Computed values

When RbLi5O3 [P21/m] is calculated with a learned potential, on a structure that the potential relaxed and DFT didn't, the equilibrium volume V0 from ML force field relaxation only (no DFT relaxation) is 10.51 Å3/atom, the MLIP formation energy (MLIP-relaxed structure, no DFT relaxation) is -1.859 eV per atom and the ML-potential decomposition energy (negative if stable, structure relaxed by the potential and not by DFT) is 70 meV per atom.
When Li8B2O7 [P-1] is calculated with a learned potential, on a structure that the potential relaxed and DFT didn't, the equilibrium volume V0 from ML force field relaxation only (no DFT relaxation) is 8.53 Å3/atom, the MLIP formation energy (MLIP-relaxed structure, no DFT relaxation) is -2.361 eV per atom and the ML-potential decomposition energy (negative if stable, structure relaxed by the potential and not by DFT) is 99 meV per atom.
When SrLaCoGeO6 [R3] is calculated with a learned potential, on a structure that the potential relaxed and DFT didn't, the equilibrium volume V0 from ML force field relaxation only (no DFT relaxation) is 10.89 Å3/atom, the MLIP formation energy (MLIP-relaxed structure, no DFT relaxation) is -2.581 eV per atom and the ML-potential decomposition energy (negative if stable, structure relaxed by the potential and not by DFT) is 80 meV per atom.
When NaMn3Te4 [P6_3/mmc] is calculated with a learned potential, on a structure that the potential relaxed and DFT didn't, the equilibrium volume V0 from ML force field relaxation only (no DFT relaxation) is 26.14 Å3/atom, the MLIP formation energy (MLIP-relaxed structure, no DFT relaxation) is -0.623 eV per atom and the ML-potential decomposition energy (negative if stable, structure relaxed by the potential and not by DFT) is 24 meV per atom.
When Li2MoN2 [P-3m1] is calculated with a learned potential, on a structure that the potential relaxed and DFT didn't, the equilibrium volume V0 from ML force field relaxation only (no DFT relaxation) is 8.74 Å3/atom, the MLIP formation energy (MLIP-relaxed structure, no DFT relaxation) is -0.523 eV per atom and the ML-potential decomposition energy (negative if stable, structure relaxed by the potential and not by DFT) is 159 meV per atom.
When NaBiMn2O6 [R-3] is calculated with a learned potential, on a structure that the potential relaxed and DFT didn't, the equilibrium volume V0 from ML force field relaxation only (no DFT relaxation) is 12.69 Å3/atom, the MLIP formation energy (MLIP-relaxed structure, no DFT relaxation) is -1.707 eV per atom and the ML-potential decomposition energy (negative if stable, structure relaxed by the potential and not by DFT) is 45 meV per atom.
We ran a learned potential, on a structure that the potential relaxed and DFT didn't on KNiO2 [C2/m] and found that its equilibrium volume V0 from ML force field relaxation only (no DFT relaxation) is 11.55 Å3/atom, its MLIP formation energy (MLIP-relaxed structure, no DFT relaxation) is -1.264 eV per atom and its ML-potential decomposition energy (negative if stable, structure relaxed by the potential and not by DFT) is 66 meV per atom.
When Na2Nb4O11 [R32] is calculated with a learned potential, on a structure that the potential relaxed and DFT didn't, the equilibrium volume V0 from ML force field relaxation only (no DFT relaxation) is 12.11 Å3/atom, the MLIP formation energy (MLIP-relaxed structure, no DFT relaxation) is -2.739 eV per atom and the ML-potential decomposition energy (negative if stable, structure relaxed by the potential and not by DFT) is 52 meV per atom. When Na2Nb4O11 (C2/c) is measured, the volume is 12.01 Å³/atom (diffraction).
When BeGeB2O6 [P1] is calculated with a learned potential, on a structure that the potential relaxed and DFT didn't, the equilibrium volume V0 from ML force field relaxation only (no DFT relaxation) is 8.11 Å3/atom, the MLIP formation energy (MLIP-relaxed structure, no DFT relaxation) is -2.468 eV per atom and the ML-potential decomposition energy (negative if stable, structure relaxed by the potential and not by DFT) is 115 meV per atom.
When Li6Mn3Sn5O16 [Pc] is calculated with a learned potential, on a structure that the potential relaxed and DFT didn't, the equilibrium volume V0 from ML force field relaxation only (no DFT relaxation) is 11.31 Å3/atom, the MLIP formation energy (MLIP-relaxed structure, no DFT relaxation) is -2.081 eV per atom and the ML-potential decomposition energy (negative if stable, structure relaxed by the potential and not by DFT) is 44 meV per atom.
We ran a learned potential, on a structure that the potential relaxed and DFT didn't on CuMgSi3N5 [P2_1] and found that its equilibrium volume V0 from ML force field relaxation only (no DFT relaxation) is 10.03 Å3/atom, its MLIP formation energy (MLIP-relaxed structure, no DFT relaxation) is -1.037 eV per atom and its ML-potential decomposition energy (negative if stable, structure relaxed by the potential and not by DFT) is 85 meV per atom.
We ran a learned potential, on a structure that the potential relaxed and DFT didn't on Li4SbO5 [P-1] and found that its equilibrium volume V0 from ML force field relaxation only (no DFT relaxation) is 9.28 Å3/atom, its MLIP formation energy (MLIP-relaxed structure, no DFT relaxation) is -1.968 eV per atom and its ML-potential decomposition energy (negative if stable, structure relaxed by the potential and not by DFT) is 63 meV per atom.
We ran a learned potential, on a structure that the potential relaxed and DFT didn't on Mg2FeRh5Si2 [P4/mbm] and found that its equilibrium volume V0 from ML force field relaxation only (no DFT relaxation) is 14.33 Å3/atom, its MLIP formation energy (MLIP-relaxed structure, no DFT relaxation) is -0.573 eV per atom and its ML-potential decomposition energy (negative if stable, structure relaxed by the potential and not by DFT) is 100 meV per atom.
We ran a learned potential, on a structure that the potential relaxed and DFT didn't on V2TcSi [Ama2] and found that its equilibrium volume V0 from ML force field relaxation only (no DFT relaxation) is 12.94 Å3/atom, its MLIP formation energy (MLIP-relaxed structure, no DFT relaxation) is -0.582 eV per atom and its ML-potential decomposition energy (negative if stable, structure relaxed by the potential and not by DFT) is -27 meV per atom.
We ran a learned potential, on a structure that the potential relaxed and DFT didn't on LiCoIn2 [Fm-3m] and found that its equilibrium volume V0 from ML force field relaxation only (no DFT relaxation) is 15.83 Å3/atom, its MLIP formation energy (MLIP-relaxed structure, no DFT relaxation) is -0.147 eV per atom and its ML-potential decomposition energy (negative if stable, structure relaxed by the potential and not by DFT) is 46 meV per atom.
We ran a learned potential, on a structure that the potential relaxed and DFT didn't on Rb4PdC16Br6 [Pm] and found that its equilibrium volume V0 from ML force field relaxation only (no DFT relaxation) is 19.34 Å3/atom, its MLIP formation energy (MLIP-relaxed structure, no DFT relaxation) is -0.619 eV per atom and its ML-potential decomposition energy (negative if stable, structure relaxed by the potential and not by DFT) is 30 meV per atom.
We ran a learned potential, on a structure that the potential relaxed and DFT didn't on SrY2TiO6 [R3] and found that its equilibrium volume V0 from ML force field relaxation only (no DFT relaxation) is 13.18 Å3/atom, its MLIP formation energy (MLIP-relaxed structure, no DFT relaxation) is -3.621 eV per atom and its ML-potential decomposition energy (negative if stable, structure relaxed by the potential and not by DFT) is 110 meV per atom.
When GeB4O7 [P1] is calculated with a learned potential, on a structure that the potential relaxed and DFT didn't, the equilibrium volume V0 from ML force field relaxation only (no DFT relaxation) is 8.32 Å3/atom, the MLIP formation energy (MLIP-relaxed structure, no DFT relaxation) is -2.459 eV per atom and the ML-potential decomposition energy (negative if stable, structure relaxed by the potential and not by DFT) is 31 meV per atom.
When Sc2P3 [Pmn21] is calculated with a learned potential, on a structure that the potential relaxed and DFT didn't, the equilibrium volume V0 from ML force field relaxation only (no DFT relaxation) is 18.27 Å3/atom, the MLIP formation energy (MLIP-relaxed structure, no DFT relaxation) is -1.247 eV per atom and the ML-potential decomposition energy (negative if stable, structure relaxed by the potential and not by DFT) is 61 meV per atom.
We ran a learned potential, on a structure that the potential relaxed and DFT didn't on Na2Zn2Co4O9 [Cm] and found that its equilibrium volume V0 from ML force field relaxation only (no DFT relaxation) is 9.34 Å3/atom, its MLIP formation energy (MLIP-relaxed structure, no DFT relaxation) is -1.451 eV per atom and its ML-potential decomposition energy (negative if stable, structure relaxed by the potential and not by DFT) is 158 meV per atom.
When Ru2GeSi [P2_1] is calculated with a learned potential, on a structure that the potential relaxed and DFT didn't, the equilibrium volume V0 from ML force field relaxation only (no DFT relaxation) is 13.49 Å3/atom, the MLIP formation energy (MLIP-relaxed structure, no DFT relaxation) is -0.481 eV per atom and the ML-potential decomposition energy (negative if stable, structure relaxed by the potential and not by DFT) is 13 meV per atom.
When Ni2CrO5 [I41/amd] is calculated with a learned potential, on a structure that the potential relaxed and DFT didn't, the equilibrium volume V0 from ML force field relaxation only (no DFT relaxation) is 11.41 Å3/atom, the MLIP formation energy (MLIP-relaxed structure, no DFT relaxation) is -1.387 eV per atom and the ML-potential decomposition energy (negative if stable, structure relaxed by the potential and not by DFT) is 82 meV per atom.
We ran a learned potential, on a structure that the potential relaxed and DFT didn't on Ba2MnS3 [C222_1] and found that its equilibrium volume V0 from ML force field relaxation only (no DFT relaxation) is 27.52 Å3/atom, its MLIP formation energy (MLIP-relaxed structure, no DFT relaxation) is -2.005 eV per atom and its ML-potential decomposition energy (negative if stable, structure relaxed by the potential and not by DFT) is 41 meV per atom. As measured, Ba2MnS3 (Pnma) has a volume of 27.66 Å³/atom (293 K, diffraction).
We ran a learned potential, on a structure that the potential relaxed and DFT didn't on BiC6F3 [P-1] and found that its equilibrium volume V0 from ML force field relaxation only (no DFT relaxation) is 11.26 Å3/atom, its MLIP formation energy (MLIP-relaxed structure, no DFT relaxation) is -0.913 eV per atom and its ML-potential decomposition energy (negative if stable, structure relaxed by the potential and not by DFT) is 36 meV per atom.
When Pd6In5 [P3m1] is calculated with a learned potential, on a structure that the potential relaxed and DFT didn't, the equilibrium volume V0 from ML force field relaxation only (no DFT relaxation) is 17.50 Å3/atom, the MLIP formation energy (MLIP-relaxed structure, no DFT relaxation) is -0.556 eV per atom and the ML-potential decomposition energy (negative if stable, structure relaxed by the potential and not by DFT) is 78 meV per atom.
We ran a learned potential, on a structure that the potential relaxed and DFT didn't on LaMnPt [Pnma] and found that its equilibrium volume V0 from ML force field relaxation only (no DFT relaxation) is 21.99 Å3/atom, its MLIP formation energy (MLIP-relaxed structure, no DFT relaxation) is -0.695 eV per atom and its ML-potential decomposition energy (negative if stable, structure relaxed by the potential and not by DFT) is 54 meV per atom.
We ran a learned potential, on a structure that the potential relaxed and DFT didn't on Be2GeB2O7 [P1] and found that its equilibrium volume V0 from ML force field relaxation only (no DFT relaxation) is 9.60 Å3/atom, its MLIP formation energy (MLIP-relaxed structure, no DFT relaxation) is -2.555 eV per atom and its ML-potential decomposition energy (negative if stable, structure relaxed by the potential and not by DFT) is 126 meV per atom.
When Tl6Ni5P4O18 [P-1] is calculated with a learned potential, on a structure that the potential relaxed and DFT didn't, the equilibrium volume V0 from ML force field relaxation only (no DFT relaxation) is 14.58 Å3/atom, the MLIP formation energy (MLIP-relaxed structure, no DFT relaxation) is -1.714 eV per atom and the ML-potential decomposition energy (negative if stable, structure relaxed by the potential and not by DFT) is 52 meV per atom.
We ran a learned potential, on a structure that the potential relaxed and DFT didn't on MgOsGe2 [Cmcm] and found that its equilibrium volume V0 from ML force field relaxation only (no DFT relaxation) is 15.77 Å3/atom, its MLIP formation energy (MLIP-relaxed structure, no DFT relaxation) is -0.155 eV per atom and its ML-potential decomposition energy (negative if stable, structure relaxed by the potential and not by DFT) is 24 meV per atom.
When LiBiSe2 [P-3m1] is calculated with a learned potential, on a structure that the potential relaxed and DFT didn't, the equilibrium volume V0 from ML force field relaxation only (no DFT relaxation) is 23.58 Å3/atom, the MLIP formation energy (MLIP-relaxed structure, no DFT relaxation) is -0.720 eV per atom and the ML-potential decomposition energy (negative if stable, structure relaxed by the potential and not by DFT) is 29 meV per atom.
We ran a learned potential, on a structure that the potential relaxed and DFT didn't on RbCrTi3O8 [P-3m1] and found that its equilibrium volume V0 from ML force field relaxation only (no DFT relaxation) is 15.59 Å3/atom, its MLIP formation energy (MLIP-relaxed structure, no DFT relaxation) is -2.899 eV per atom and its ML-potential decomposition energy (negative if stable, structure relaxed by the potential and not by DFT) is 86 meV per atom.
When Ba2Ge5S12 [P1] is calculated with a learned potential, on a structure that the potential relaxed and DFT didn't, the equilibrium volume V0 from ML force field relaxation only (no DFT relaxation) is 23.39 Å3/atom, the MLIP formation energy (MLIP-relaxed structure, no DFT relaxation) is -0.869 eV per atom and the ML-potential decomposition energy (negative if stable, structure relaxed by the potential and not by DFT) is 70 meV per atom.